{"compound": "Mg6SeS5", "space_group": "P-4m2, No. 115", "method": "HSE06", "calculated band-gap energy [eV]": 3.70}
{"compound": "GeTe", "space_group": "P213", "system": "start: r²SCAN", "method": "GW (G₀W₀@r²SCAN)", "calculated band-gap energy [eV]": 1.00, "experiment": "GeTe (amorphous): optical gap = 0.5 eV (300 K, photon energy where absorption coefficient is 100 cm-1, optical absorption)"}
{"compound": "B1 MnO", "method": "r²SCAN+U", "calculated band-gap energy [eV]": 2.09, "experiment": "band gap = 3.6 eV"}
{"compound": "Be3SiO5", "space_group": "P21", "method": "HSE06", "calculated band-gap energy [eV]": 8.29}
{"compound": "KSmO2", "space_group": "P6_3/mmc, No. 194", "method": "r²SCAN+rVV10", "remark": "4f levels left out", "calculated band-gap energy [eV]": 4.32}
{"compound": "SbSe2", "space_group": "C2/m, No. 12", "method": "HSE06", "calculated band-gap energy [eV]": 1.19}
{"compound": "BeAl10O16", "space_group": "R3m, No. 160", "method": "HSE06", "calculated band-gap energy [eV]": 6.94}
{"compound": "PdHgTl2", "space_group": "P4_2/mnm, No. 136", "method": "r2SCAN", "calculated band-gap energy [eV]": 0.00}
{"compound": "chalcopyrite ZnSiP2", "method": "HSE06", "calculated band-gap energy [eV]": 2.00, "experiment": "band gap = 2.07 eV (chalcopyrite)"}
{"compound": "LiGaSb2", "space_group": "Pca21", "method": "HSE06", "remark": "without spin-orbit coupling", "calculated band-gap energy [eV]": 0.12}
{"compound": "2H-SnS2", "space_group": "P-3m1, No. 164", "method": "HSE06", "calculated band-gap energy [eV]": 2.16, "experiment": "band gap = 2.1 eV (berndtite)"}
{"compound": "Rb2HfTaON3", "space_group": "Pbca, No. 61", "method": "HSE06", "calculated band-gap energy [eV]": 3.21}
{"compound": "MgZn3O4", "space_group": "R3m", "method": "TASK", "calculated band-gap energy [eV]": 2.44, "experiment": "Mg0.25Zn0.75O (alloy, wurtzite, P63mc): band gap = 3.8 eV (film, 300 K, optical absorption)"}
{"compound": "MgHgAuAlO4", "space_group": "P2/m, No. 10", "method": "HSE06", "calculated band-gap energy [eV]": 1.72}
{"compound": "Al2Ti3O9", "space_group": "C2/c", "method": "DD-RSH-CAM", "calculated band-gap energy [eV]": 4.95}
{"compound": "Au2SiO3", "space_group": "Cmcm, No. 63", "method": "HSE06", "calculated band-gap energy [eV]": 2.38}